r2SCAN predicts that ordered Mg0.2Hg0.4Zn0.4S in Imm2, No. 44 has a volume of 22.5 Å³/atom. PET-OMAD-S+D3(BJ) (machine-learned potential) gives tantalum molybdenum rhenium sulfide (TaMo2ReS8) in Pmm2, No. 25 (-1.5% biaxial strain in the (010) plane) a volume of 16.1 Å³/atom. PET-OMAD-S (machine-learned potential) gives Sc2ZrAs2Se2 in Pmmm, No. 47 a volume of 21.9 Å³/atom. AM05 gives Ag3VO4 in I-42m (at 4 GPa) a volume of 14.4 Å³/atom. In the lab, Ag3VO4 (C2/c) at ambient pressure shows a volume of 14.55 Å³/atom (153 K, diffraction). PBEsol predicts that lithium magnesium manganese oxide (LiMg6MnO8) in P4/mmm, No. 123 (-2% biaxial strain in the (100) plane) has a volume of 9.0 Å³/atom. LDA gives CsYHgSe3 in Cmcm (-1% biaxial strain in the (001) plane) a volume of 28.7 Å³/atom. When unstrained CsYHgSe3 (Cmcm) is measured, the volume is 30.65 Å³/atom (153 K, diffraction). GFN1-xTB (tight binding) gives ordered GaP0.4As0.4Sb0.2 in R3m, No. 160 (+1.5% biaxial strain in the (0001) plane) a volume of 24.8 Å³/atom. MACE-MPA-0 (machine-learned potential) gives WN in P63mc a volume of 12.0 Å³/atom. Experiment gives WN (P-6m2) a volume of 10.23 Å³/atom (diffraction). r2SCAN predicts that In2NSb in R3m, No. 160 (+0.75% uniaxial strain along [11-20]) has a volume of 24.2 Å³/atom. GFN1-xTB (tight binding) gives ordered Si0.25Ge0.75 in P3m1, No. 156 (+0.75% biaxial strain in the (0001) plane) a volume of 24.0 Å³/atom. WC gives niobium nickel silicide (NbNiSi) in F-43m, No. 216 a volume of 14.8 Å³/atom. PBEsol gives tungsten ruthenium phosphide (W3Ru3P2) in Pm, No. 6 a volume of 14.2 Å³/atom. PBE predicts that TiWO5 in Amm2 has a volume of 13.2 Å³/atom. PBEsol gives NbTaRuCo5 intermetallic in Pmm2, No. 25 (at 5 GPa) a volume of 11.8 Å³/atom. PBE gives Ag2CuSn intermetallic in C2/m, No. 12 (at 0.5 GPa) a volume of 18.5 Å³/atom. LDA predicts that Au3CuSn4 intermetallic in P2/m, No. 10 (-3% uniaxial strain along [001]) has a volume of 20.8 Å³/atom. PBE gives Hf3Co4Pb4 intermetallic in Immm, No. 71 a volume of 18.9 Å³/atom. PET-OMat-S+D3(BJ) (machine-learned potential) predicts that ordered In0.5Ga0.5P0.75As0.25 in R3m, No. 160 has a volume of 23.6 Å³/atom. PBE gives Nb4BPTe2 in P-3m1, No. 164 a volume of 18.2 Å³/atom. PET-OMat-S (machine-learned potential) predicts that yttrium gallium nitride (Y3Ga4N7) in C2/m, No. 12 has a volume of 12.4 Å³/atom. EAM (force field) predicts that CoNi2Cu intermetallic in P2/m, No. 10 (-2.4% uniaxial strain along [010]) has a volume of 11.1 Å³/atom. PBE+D3(BJ) gives NbMoS3Se in P3m1, No. 156 a volume of 18.5 Å³/atom. MACE-MPA-0 (machine-learned potential) predicts that beryllium monoxide (BeO) in F-43m, No. 216 has a volume of 7.0 Å³/atom. Experimentally, BeO (P63mc) has a volume of 6.90 Å³/atom (diffraction). PET-OMat-S (machine-learned potential) gives CuNi3Zn4 intermetallic in I4/mmm, No. 139 (+0.8% biaxial strain in the (001) plane) a volume of 12.3 Å³/atom.